First-principles data

Mn2InAl [P4/mmm] was studied in HLE17 (remark: doubtful: the cells may differ in a second way, such as a distortion that only some of them made, so their differences needn't come from the stated change), where its largest local spin magnetic moment μ_spin equals 3.456 μ_B.
LuCoGaO4 [Cm] (at 3 GPa) was studied in r²SCAN+rVV10, where its largest local spin magnetic moment μ_spin equals 2.504 μ_B.
MnFeIr2Co2Pb2 [P-4m2] was studied in BEEF-vdW, where its largest local spin magnetic moment μ_spin equals 3.735 μ_B.
Within M11, MnS6F2 [C2/m] (-1.2% biaxial strain in the (010) plane) is found to have a largest local spin magnetic moment μ_spin of 4.784 μ_B.
VMo2Se2Te4 [P3m1] was studied in r²SCAN+rVV10, where its largest local spin magnetic moment μ_spin equals 1.271 μ_B.
Within WC, spinel Ni2GeO4 is found to have a largest local spin magnetic moment μ_spin of 1.575 μ_B. As measured, it has an ordered moment of 2.2 μB (spinel, for Ni, neutron diffraction).
MoPO5 [C2/c] (at 6 GPa) was studied in PBEsol, where its largest local spin magnetic moment μ_spin equals 0.812 μ_B.
Within rev-vdW-DF2, H2MnO2 [C2/m] (-3% biaxial strain in the (001) plane, other dimensions held) is found to have a largest local spin magnetic moment μ_spin of 4.445 μ_B, a strain energy Es of 9.999 meV/atom and an average of the two in-plane principal stresses (tension taken as positive) of -5.767 GPa. As measured, unstrained H2MnO2 (trigonal, P-3m1) has an ordered moment of 4.9 μB (for Mn, 4.2 K).
Within PBEsol+U, InMnVF6 [P312] (-1.2% uniaxial strain along [11-20]) is found to have a largest local spin magnetic moment μ_spin of 4.680 μ_B.
Within v2-sregTM, NaFeSb2O6 [R3] (on the lattice of NaFeBi2O6) is found to have a largest local spin magnetic moment μ_spin of 3.995 μ_B.
Within LDA, C14H8Fe2N6O4S4 [P-1] (at 6 GPa) is found to have a largest local spin magnetic moment μ_spin of 1.536 μ_B.
Within HSE06, Ba2CoAgN2 [Pmmm] is found to have a largest local spin magnetic moment μ_spin of 1.771 μ_B.
CrAs2Se6 [R3] (on the lattice of CrP2Se6) was studied in sX-LDA, where its largest local spin magnetic moment μ_spin equals 3.594 μ_B.
Within PBEsol, LuCoF5 [C2/c] is found to have a largest local spin magnetic moment μ_spin of 2.626 μ_B.
Within PBEsol, MnBeSe2 [P-4m2] (spins parallel) is found to have a largest local spin magnetic moment μ_spin of 4.244 μ_B.
Within PBEsol+SOC, Mn2SeTe [Cm] is found to have a largest local spin magnetic moment μ_spin of 4.173 μ_B and a maximum on-site orbital magnetic moment (absolute value) of 0.026 μ_B.
VTe [Cmcm] (-1.2% uniaxial strain along [100]) was studied in LDA, where its largest local spin magnetic moment μ_spin equals 2.392 μ_B.
K2BaMnV2O8 [P-3m1] (-2% biaxial strain in the (11-20) plane) was studied in HSE06, where its largest local spin magnetic moment μ_spin equals 4.529 μ_B.
Within HSE06, SrRuO3 [I4/mcm] (at 4.5 GPa) is found to have a largest local spin magnetic moment μ_spin of 1.436 μ_B. When SrRuO3 (Pnma) at ambient pressure is measured, the ordered moment is 1.4 μB (for Ru, neutron powder diffraction).
Within CAM-B3LYP, CuAs2O6 [P-1] (-0.8% uniaxial strain along [010]) is found to have a largest local spin magnetic moment μ_spin of 0.730 μ_B.
Ho2CN2O2 [P-3m1] (at 10 GPa) was studied in CAM-B3LYP, where its largest local spin magnetic moment μ_spin equals 3.928 μ_B.
Rb2CoF6 [Fm-3m] (-3.6% uniaxial strain along [001], other dimensions held) was studied in r2SCAN, where its largest local spin magnetic moment μ_spin equals 3.463 μ_B, its strain energy Es equals 2.264 meV/atom and its uniaxial stress (+ tensile, − compressive) equals -1.221 GPa.
Within LDA, MnSn2O2Cl2 [C2/m] (spins parallel) is found to have a largest local spin magnetic moment μ_spin of 4.174 μ_B.
BaCaMnO4 [Fmm2] was studied in LDA, where its largest local spin magnetic moment μ_spin equals 2.508 μ_B.